First-principles data

HSE06 hybrid DFT predicts that MnO6Pd2Pt (space group Cmmm) (biaxial ε_∥ = +1.5%, (001) plane) has a theoretical band gap of 0.00 eV. r²SCAN+D4 predicts that Ca3OSi (space group Imma) has a theoretical band gap of 0.32 eV. Experimentally, it has a band gap of 0.87 eV (powder, diffuse reflectance). WC gives AgCaPt4 (space group F-43m) a theoretical band gap of 0.00 eV. HSE06 hybrid DFT gives ZrTi2N3 (space group P-6m2) a theoretical band gap of 0.00 eV.